Simulation summary

Sc2Co (I4/mcm, tetragonal) was studied in BLYP, where its spin moment per Sc atom equals 0.00 Bohr magnetons and its spin moment per Co atom equals 0.00 Bohr magnetons.
hcp Sc (P63/mmc) was studied in AM05, where its spin moment per Sc atom equals 0.00 Bohr magnetons.
hexagonal Sc3In was studied in PBE+D3, where its spin moment per Sc atom equals 0.34 Bohr magnetons. Measurements on it find an ordered moment of 0.045 μB (for Sc, zero-field magnetization extrapolated to T = 0).